Calculated properties

When NiAs2O6 (space group P-31m) is calculated with DFT-PBE, the cell parameter a is 4.855 Å, the unit-cell edge length c is 4.484 Å, the calculated density is 5.524 g/cc, the mean NN distance is 1.896 Å, the smallest first-neighbour distance of oxygen is 1.866 Å and the largest O–ligand distance in the first coordination shell is 1.866 Å. Experimentally, it has a = 4.758, c = 4.435 Å (neutron powder diffraction).
When BiSb3Se2Te4 (space group R3m) is calculated with PET-OMat-S+D3(BJ) (machine-learned potential), the lowest Γ-point phonon frequency excluding acoustic modes (imaginary reported as negative) is 19.12 cm^-1.